{"compound": "gamma′-vanadium pentoxide", "method": "r²SCAN", "ε∞": 5.44, "minimum optical vibrational frequency [cm⁻¹]": -215, "maximum zone-center phonon frequency with LO-TO splitting [cm⁻¹]": 1091, "maximum refractive index n over all polarization directions": 2.66, "largest principal component of the Born dynamical charge on vanadium [e]": 10.96, "experiment": "V2O5 (Pmmn): electronic permittivity = 4"}
{"compound": "CuAu-I Ga0.5Al0.5As", "method": "r²SCAN", "ε∞": 9.66}
{"compound": "LuBi2S4Cl", "space_group": "C2/m, no. 12", "method": "r²SCAN", "ε∞": 7.76, "frequency of the lowest Γ-point optical mode [cm⁻¹]": 37, "maximum zone-center phonon frequency with LO-TO splitting [cm⁻¹]": 307, "mean infrared-active phonon frequency [cm⁻¹]": 57}
{"compound": "WMo2Te2O15", "space_group": "P1, no. 1", "method": "HSE06", "ε∞": 5.22, "largest principal component of the Born dynamical charge on molybdenum [e]": 9.98, "maximum refractive index n over all polarization directions": 2.31}
{"compound": "Na2(ClO4)Cl", "space_group": "P4/nmm, no. 129", "method": "r²SCAN", "ε∞": 2.22, "minimum optical vibrational frequency [cm⁻¹]": 68, "maximum zone-center phonon frequency with LO-TO splitting [cm⁻¹]": 1162, "frequency ω for in-phase motion of sodium and its periodic copies [cm⁻¹]": 171}
{"compound": "thorium nitride fluoride", "space_group": "R-3m, no. 166", "method": "HSE06", "ε∞": 4.62, "frequency of the lowest Γ-point optical mode [cm⁻¹]": 100, "maximum zone-center phonon frequency with LO-TO splitting [cm⁻¹]": 649}
{"compound": "VO(PO4)", "space_group": "P4/n", "method": "r²SCAN", "ε∞": 4.25, "frequency of the lowest Γ-point optical mode [cm⁻¹]": 125, "maximum zone-center phonon frequency with LO-TO splitting [cm⁻¹]": 1224}
{"compound": "BaAg2GeS4", "space_group": "I222, no. 23", "method": "r²SCAN", "ε∞": 6.04}
{"compound": "platinum tin selenide PtSnSe", "space_group": "P2_13, no. 198", "method": "r²SCAN", "ε∞": 21.84, "frequency of the lowest Γ-point optical mode [cm⁻¹]": 84, "maximum zone-center phonon frequency with LO-TO splitting [cm⁻¹]": 207}
{"compound": "bismuth cadmium vanadium oxide BiCd2VO6", "space_group": "Cmc2_1, no. 36", "method": "r²SCAN", "ε∞": 4.68, "frequency of the lowest Γ-point optical mode [cm⁻¹]": 52, "maximum zone-center phonon frequency with LO-TO splitting [cm⁻¹]": 910, "mean infrared-active phonon frequency [cm⁻¹]": 136}
{"compound": "MgSbO(BO3)", "space_group": "Pnma, no. 62", "method": "HSE06", "ε∞": 3.21, "frequency of the lowest Γ-point optical mode [cm⁻¹]": 65, "maximum zone-center phonon frequency with LO-TO splitting [cm⁻¹]": 1408}
{"compound": "ordered CsI1.5Br0.5", "space_group": "C2/m, no. 12", "method": "r²SCAN", "ε∞": 3.69}
{"compound": "K2Be(CO3)2", "space_group": "C2, no. 5", "method": "r²SCAN", "ε∞": 2.21, "minimum optical vibrational frequency [cm⁻¹]": 76, "maximum zone-center phonon frequency with LO-TO splitting [cm⁻¹]": 1617, "dielectric factor 1/ε∞ − 1/ε0 in the Fröhlich coupling": 0.263}
{"compound": "scheelite-type yttrium orthovanadate", "method": "r²SCAN", "ε∞": 4.59, "frequency of the lowest Γ-point optical mode [cm⁻¹]": 152, "maximum zone-center phonon frequency with LO-TO splitting [cm⁻¹]": 920, "mean infrared-active phonon frequency [cm⁻¹]": 221}
{"compound": "barium gold oxide BaAu2O4", "space_group": "Cmmm, no. 65", "method": "r²SCAN", "ε∞": 4.41, "frequency of the lowest Γ-point optical mode [cm⁻¹]": 69, "maximum zone-center phonon frequency with LO-TO splitting [cm⁻¹]": 685}
{"compound": "CdReCO6", "space_group": "P-1, no. 2", "method": "r²SCAN", "ε∞": 2.75, "frequency of the lowest Γ-point optical mode [cm⁻¹]": 31, "maximum zone-center phonon frequency with LO-TO splitting [cm⁻¹]": 1677}
{"compound": "Li2Si6O13", "space_group": "Ccc2, no. 37", "method": "r²SCAN", "ε∞": 2.34}
{"compound": "NaAsSe2", "space_group": "C2/c, no. 15", "method": "r²SCAN", "ε∞": 7.94, "frequency of the lowest Γ-point optical mode [cm⁻¹]": 32, "maximum zone-center phonon frequency with LO-TO splitting [cm⁻¹]": 265, "mean infrared-active phonon frequency [cm⁻¹]": 34}
{"compound": "rubidium thallium chloride Rb3TlCl4", "space_group": "P4/mmm, no. 123", "method": "r²SCAN", "ε∞": 3.08}
{"compound": "calcium tin telluride CaSnTe2", "space_group": "P4/mmm, no. 123", "method": "r²SCAN", "ε∞": 22.43}
{"compound": "cadmium thiocyanate", "space_group": "C2/m, no. 12", "method": "r²SCAN", "ε∞": 3.43}
{"compound": "NaAlSi3O8", "space_group": "C2, no. 5", "method": "r²SCAN", "ε∞": 2.20, "minimum optical vibrational frequency [cm⁻¹]": 51, "maximum zone-center phonon frequency with LO-TO splitting [cm⁻¹]": 1180, "dielectric factor 1/ε∞ − 1/ε0 in the Fröhlich coupling": 0.276}
{"compound": "PbHg(SCN)4", "space_group": "I222, no. 23", "method": "r²SCAN", "ε∞": 4.10, "frequency of the lowest Γ-point optical mode [cm⁻¹]": 34, "maximum zone-center phonon frequency with LO-TO splitting [cm⁻¹]": 2174}
{"compound": "sodium lithium fluoride NaLi2F3", "space_group": "P-62m, no. 189", "method": "r²SCAN", "ε∞": 1.74}
{"compound": "elpasolite Rb2NaErF6", "method": "r²SCAN", "ε∞": 2.06, "frequency of the lowest Γ-point optical mode [cm⁻¹]": -29, "maximum zone-center phonon frequency with LO-TO splitting [cm⁻¹]": 514}
{"compound": "TlLaBrCl3", "space_group": "Pmc2_1, no. 26", "method": "r²SCAN", "ε∞": 4.15}
{"compound": "Zr3TiO8", "space_group": "I-42m", "method": "r²SCAN", "ε∞": 5.26, "frequency of the lowest Γ-point optical mode [cm⁻¹]": 103, "maximum zone-center phonon frequency with LO-TO splitting [cm⁻¹]": 798}
{"compound": "ordered Cs0.2Li0.8Cl", "space_group": "Pmc2_1, no. 26", "method": "r²SCAN", "ε∞": 2.48, "frequency of the lowest Γ-point optical mode [cm⁻¹]": 27, "maximum zone-center phonon frequency with LO-TO splitting [cm⁻¹]": 445, "mean infrared-active phonon frequency [cm⁻¹]": 77}
{"compound": "TlBiS2", "space_group": "R-3m", "method": "r²SCAN", "ε∞": 12.99}
{"compound": "K2TeI4", "space_group": "P4/mmm, no. 123", "method": "r²SCAN", "ε∞": 3.99}
{"compound": "thallium bismuth tin oxide Tl2Bi2SnO6", "space_group": "P-3, no. 147", "method": "r²SCAN", "ε∞": 5.18}
{"compound": "matlockite-type SrClF", "space_group": "P4/nmm", "method": "r²SCAN", "ε∞": 2.76, "minimum optical vibrational frequency [cm⁻¹]": 107, "phonon ω_max [cm⁻¹]": 376, "experiment": "electronic permittivity = 2.645 (along c)"}